Computed values

* trigonal MgSe2Zn [P3m1], +0.8% (0001) biaxial strain: PBEsol volume per atom 24.4 Å³ per atom
* rhombohedral Bi2NiO6Pb [R3]: MACE-MPA-0 (machine-learned potential) volume per atom 14.2 Å³ per atom
* La2O3 [P-4m2]: PET-OMat-S (machine-learned potential) volume per atom 18.9 Å³ per atom; vs experimental value: La2O3 (Ia-3): volume = 18.62 Å³/atom (diffraction)
* orthorhombic MnSe (manganese monoselenide) [Pmc21], -3% strain applied along the [100] axis: LDA volume per atom 21.3 Å³ per atom; vs experimental value: unstrained MnSe (P63mc): volume = 24.70 Å³/atom (diffraction)
* cubic GaSn3 [Fm-3m]: PBEsol volume per atom 24.7 Å³ per atom
* trigonal AlLa3O9Ti2 [P-3m1]: SevenNet-0 (machine-learned potential) volume per atom 11.9 Å³ per atom
* WTe3O12 [Pmm2]: rVV10 volume per atom 12.4 Å³ per atom
* La2FeAlO6 [P4/mmm]: PBEsol volume per atom 10.9 Å³ per atom
* InGaO3 [R32]: PET-OMAD-S (machine-learned potential) volume per atom 11.2 Å³ per atom; vs experimental value: InGaO3 (P63/mmc): volume = 11.42 Å³/atom (diffraction)
* tetragonal AlN2Sc [P4/mmm]: PBEsol volume per atom 9.9 Å³ per atom
* monoclinic AlGaIn2N4 [Cm]: GFN1-xTB (tight binding) volume per atom 14.8 Å³ per atom
* hexagonal WN (tungsten mononitride) [P63mc]: PBEsol volume per atom 10.0 Å³ per atom; vs experimental value: WN (P-6m2): volume = 10.23 Å³/atom (diffraction)